{"compound": "BaSc₂TiO₆", "space_group": "R32", "method": "PBE", "lattice constant a [Å]": 5.656, "lattice constant c [Å]": 14.67, "density [g/cm³]": 4.548, "mean distance to the nearest neighbour [Å]": 1.988, "shortest distance from Ti to its first shell of neighbours [Å]": 1.838, "longest distance from Ti to its first shell of neighbours [Å]": 1.838}
{"compound": "AlCu", "space_group": "P-6m2", "method": "PBE", "lattice constant a [Å]": 2.797, "lattice constant c [Å]": 4.062, "density [g/cm³]": 5.461, "mean distance to the nearest neighbour [Å]": 2.595, "shortest distance from Al to its first shell of neighbours [Å]": 2.595, "longest distance from Al to its first shell of neighbours [Å]": 2.797, "measured": "AlCu (η, C2/m): density = 5.31 g/cm³"}
{"compound": "TaNb₅N₆", "space_group": "R32", "system": "at a pressure of 3 GPa", "method": "PBE", "lattice constant a [Å]": 5.107, "lattice constant c [Å]": 17.26, "density [g/cm³]": 9.324, "mean distance to the nearest neighbour [Å]": 2.221, "shortest distance from Nb to its first shell of neighbours [Å]": 2.224, "longest distance from Nb to its first shell of neighbours [Å]": 2.235}
{"compound": "alpha-anhydrous magnesium sulfate", "system": "under biaxial strain of -1% in the (001) plane", "method": "r2SCAN", "lattice constant a [Å]": 5.120, "lattice constant b [Å]": 7.796, "lattice constant c [Å]": 6.475, "density [g/cm³]": 3.093, "mean distance to the nearest neighbour [Å]": 1.555, "shortest distance from Mg to its first shell of neighbours [Å]": 1.995, "measured": "MgSO4 (Cmcm): a = 5.169, b = 7.868, c = 6.467 Å (4 K, diffraction, on the paper's own axes); unstrained MgSO4 (orthorhombic, Cmcm): density = 2.96 g/cm³"}